Simulation summary

According to a learned potential, on a structure that the potential relaxed and DFT didn't, Ca5LuNOSi2 (P2_1/m) has an equilibrium volume V0 from ML force field relaxation only (no DFT relaxation) of 20.60 A^3/atom, a formation energy from a machine-learning potential on its own relaxed structure without DFT relaxation of -1.276 eV per atom and a ΔE_MLIP vs. competing phases (MLIP-relaxed, not DFT-relaxed) of 86 meV/atom.
According to a learned potential, on a structure that the potential relaxed and DFT didn't, MgNb2O6 (R3) has an equilibrium volume V0 from ML force field relaxation only (no DFT relaxation) of 12.50 A^3/atom, a formation energy from a machine-learning potential on its own relaxed structure without DFT relaxation of -2.898 eV per atom and a ΔE_MLIP vs. competing phases (MLIP-relaxed, not DFT-relaxed) of 97 meV/atom. In experiments on MgNb2O6 (Pbcn), the volume is 11.31 Å³/atom (diffraction) and the formation enthalpy is -2576 kJ/mol, or -2.966 eV/atom (powder, DSC heat of reaction of MgO with Nb2O5).
According to a learned potential, on a structure that the potential relaxed and DFT didn't, O6PtTeZn (P312) has an equilibrium volume V0 from ML force field relaxation only (no DFT relaxation) of 10.35 A^3/atom, a formation energy from a machine-learning potential on its own relaxed structure without DFT relaxation of -0.992 eV per atom and a ΔE_MLIP vs. competing phases (MLIP-relaxed, not DFT-relaxed) of 124 meV/atom.
According to a learned potential, on a structure that the potential relaxed and DFT didn't, Ba8Cd (I4/mmm) has an equilibrium volume V0 from ML force field relaxation only (no DFT relaxation) of 55.96 A^3/atom, a formation energy from a machine-learning potential on its own relaxed structure without DFT relaxation of -0.058 eV per atom and a ΔE_MLIP vs. competing phases (MLIP-relaxed, not DFT-relaxed) of 18 meV/atom.
At the a learned potential, on a structure that the potential relaxed and DFT didn't level, Cu2Lu7Pd4Y2 (I4/mmm) shows an equilibrium volume V0 from ML force field relaxation only (no DFT relaxation) of 21.85 A^3/atom, a formation energy from a machine-learning potential on its own relaxed structure without DFT relaxation of -0.576 eV per atom and a ΔE_MLIP vs. competing phases (MLIP-relaxed, not DFT-relaxed) of 21 meV/atom.
At the a learned potential, on a structure that the potential relaxed and DFT didn't level, BeCuNb4 (P4/mcc) shows an equilibrium volume V0 from ML force field relaxation only (no DFT relaxation) of 15.29 A^3/atom, a formation energy from a machine-learning potential on its own relaxed structure without DFT relaxation of -0.013 eV per atom and a ΔE_MLIP vs. competing phases (MLIP-relaxed, not DFT-relaxed) of 48 meV/atom.
At the a learned potential, on a structure that the potential relaxed and DFT didn't level, BaBeSb2 (P4/nmm) shows an equilibrium volume V0 from ML force field relaxation only (no DFT relaxation) of 27.43 A^3/atom, a formation energy from a machine-learning potential on its own relaxed structure without DFT relaxation of -0.610 eV per atom and a ΔE_MLIP vs. competing phases (MLIP-relaxed, not DFT-relaxed) of 37 meV/atom.
According to a learned potential, on a structure that the potential relaxed and DFT didn't, Hf3Mo2Si3 (P6_3/mcm) has an equilibrium volume V0 from ML force field relaxation only (no DFT relaxation) of 16.47 A^3/atom, a formation energy from a machine-learning potential on its own relaxed structure without DFT relaxation of -0.694 eV per atom and a ΔE_MLIP vs. competing phases (MLIP-relaxed, not DFT-relaxed) of 75 meV/atom.
At the a learned potential, on a structure that the potential relaxed and DFT didn't level, Ta4NiH5 (I-4) shows an equilibrium volume V0 from ML force field relaxation only (no DFT relaxation) of 9.56 A^3/atom, a formation energy from a machine-learning potential on its own relaxed structure without DFT relaxation of -0.069 eV per atom and a ΔE_MLIP vs. competing phases (MLIP-relaxed, not DFT-relaxed) of 122 meV/atom.
According to a learned potential, on a structure that the potential relaxed and DFT didn't, Cd2Cs (Imma) has an equilibrium volume V0 from ML force field relaxation only (no DFT relaxation) of 35.38 A^3/atom, a formation energy from a machine-learning potential on its own relaxed structure without DFT relaxation of 0.009 eV per atom and a ΔE_MLIP vs. competing phases (MLIP-relaxed, not DFT-relaxed) of 61 meV/atom.